crystal & space group & system & expt. & method & remark & result \\
\hline
Cu$_{2}$ZnGeTe$_{4}$ & I-42m & -1.5% [100] uniaxial strain & unstrained Cu2ZnGeTe4 (I-42m): c = 11.918 Å (reported as stannite, Cu/Zn disorder likely, X-ray diffraction); unstrained Cu2ZnGeTe4 (stannite, I-42m): density 6.067 g/cm³ (300 K, X-ray) & DFT-r2SCAN & - & cell parameter along the c axis 12.05 angstrom; ρ 5.944 g/cm³; mean distance to the closest neighbouring atom 2.576 angstrom; shortest Cu–neighbor distance in the first coordination shell 2.551 angstrom; maximum distance from Cu to its first-shell neighbors 2.551 angstrom; strain averaged over the two transverse directions 0.539 % \\
Y$_{2}$SiS & P4/mmm & - & - & HSEsol & - & bulk modulus B$_{0}$ 85 GPa \\
MgLa2Y & P4mm & +1.6% biaxial strain in the (001) plane & - & DFT-r2SCAN & - & strain component in the direction normal to (001) -2.222 % \\
trigonal AgC$_{2}$N$_{3}$ & - & +3% [1-100] uniaxial strain & unstrained AgC2N3 (Pnma): volume 14.53 Å³/atom (diffraction) & r2SCAN+D4 & - & V/N 13.8 Å³ per atom \\
CsRb2Br3 & P-3m1 & on the lattice of CsRb2Cl3 & - & DD-r2SCANH & - & calculated energy gap 7.50 eV \\
KLiS & P4/nmm & - & - & GW (G0W0@LDA) & - & calculated energy gap 4.96 eV \\
InZnF$_{3}$ & Pm-3m & - & - & evGW@r2SCAN & - & calculated min. direct gap 5.693 eV \\
MgGa$_{2}$Se$_{4}$ & I-42m & - & - & DFT-PBEsol & doubtful & average ε$_{∞}$ 7.116; directionally averaged long-wavelength refractive index 2.668 \\
ZrAuIn & F-43m & - & - & RPA@r2SCAN & - & E$_{f}$ -0.51 eV atom⁻¹ \\
Mn$_{2}$SnO$_{4}$ & Cmmm & - & - & DFT-PBEsol & - & bulk modulus B$_{0}$ 110 GPa \\
Be$_{2}$PbSiP$_{4}$ & I-4 & fixed Be$_{2}$GeSiP$_{4}$ cell & - & DFT-PBEsol & - & calculated energy gap 0.00 eV \\
NbCoMo$_{4}$ & Cmm2 & - & - & PET-MAD-S 1.6 (machine-learned potential) & - & frequency of the lowest Γ-point optical mode (negative values denote imaginary frequencies) 49.55 cm^-1 \\
Sn4Ge7C & P3m1 & - & - & DFT-PBEsol & - & frequency of the lowest Γ-point optical mode (negative values denote imaginary frequencies) 24.83 cm^-1 \\
Ge5SSeTe3 & Cm & - & - & DFT-HSE06 & - & V/N 25.5 Å³ per atom \\
In5P3As2 & C2 & - & - & MACE-MPA-0 (machine-learned potential) & without LO-TO splitting & highest optical phonon frequency at Γ 314 cm^-1 \\
MgAl$_{2}$Se$_{4}$ & P-42m & - & - & DFT-r2SCAN & - & E$_{f}$ -1.15 eV atom⁻¹ \\
Al$_{2}$SiS & I-42d & - & - & DFT-PBEsol & - & directional harmonic mean hole mass ⟨1/m$_{h}$*⟩⁻¹ 0.584 m0; polycrystalline shear modulus in the Voigt-Reuss-Hill approximation 33.15 GPa; E$_{Hill}$ 85.72 GPa; elastic stiffness constant C$_{11}$ 95.67 GPa; elastic stiffness constant C$_{12}$ 58.26 GPa \\
TiIn3 & I4/mmm & - & - & HSE12s & - & bulk modulus B$_{0}$ 84 GPa \\
Cs$_{2}$Na$_{2}$OI$_{2}$ & I4/mmm & - & - & DFT-PBEsol & - & elastic stiffness constant C$_{44}$ 1.42 GPa; frequency of the highest optical mode at Γ in the computed cell 293.0 cm^-1; ν$_{H}$ 0.317 \\
GaAl$_{6}$As$_{5}$Bi$_{2}$ & R3m & - & - & DFT-PBEsol & - & elastic stiffness constant C$_{44}$ 27.53 GPa; ν$_{H}$ 0.284; longitudinal sound speed in the polycrystalline material 4.546 km s⁻¹; transverse wave speed c$_{T}$ in a polycrystalline solid 2.499 km s⁻¹; Debye temperature derived from elastic moduli 282.8 K \\
Pt$_{4}$SiGe$_{3}$ & Pm & - & - & PET-OMAD-S (machine-learned potential) & - & polycrystalline shear modulus in the Voigt-Reuss-Hill approximation 54.97 GPa; E$_{Hill}$ 148.5 GPa; frequency of the highest optical mode at Γ in the computed cell 365.6 cm^-1; mixing enthalpy with respect to Pnma PtSi and Pnma PtGe 3.426 meV atom⁻¹; ν$_{H}$ 0.351; longitudinal sound speed in the polycrystalline material 4.219 km s⁻¹ \\
KBaHgAs & F-43m & - & - & DFT-r2SCAN & - & E$_{f}$ -0.78 eV atom⁻¹ \\
W$_{2}$MoGeC$_{4}$ & P3m1 & -0.5% (11-20) biaxial strain & - & DFT-HSE06 & - & calculated energy gap 0.00 eV \\
ZnZr$_{3}$ & Pmmn & - & - & SevenNet-l3i5 (machine-learned potential) & - & E$_{f}$ -0.10 eV atom⁻¹ \\
half-Heusler TiIrSb & - & - & - & DFT-HSE06 & - & bulk modulus B$_{0}$ 173 GPa \\
Sc$_{4}$Bi$_{3}$SbSe$_{4}$ & I4mm & - & - & DFT-PBEsol & - & V/N 24.2 Å³ per atom \\
Lu$_{2}$NbBiO$_{8}$ & C2 & - & - & DFT-r2SCAN & - & V/N 12.3 Å³ per atom \\
Cd$_{2}$Zn$_{3}$Te$_{5}$ & I-4m2 & - & - & rVV10 & - & V/N 32.4 Å³ per atom \\
rutile HfO$_{2}$ & P4$_{2}$/mnm & - & HfO2 (phase not stated): band gap 5.9 eV & DFT-HSE06 & - & calculated energy gap 5.61 eV \\
AlIn3NP3 & Cm & - & - & PBE0 & - & calculated min. direct gap 1.106 eV \\
SiCl$_{3}$ & R-3 & external pressure of 8 GPa & - & HSE06+D3 & - & calculated min. direct gap 6.204 eV \\
tetragonal YNbO$_{4}$ & - & +1.6% (001) biaxial strain & - & r2SCAN-L & - & strain energy 5.718 meV atom⁻¹; average in-plane stress (tensile positive) 4.946 GPa \\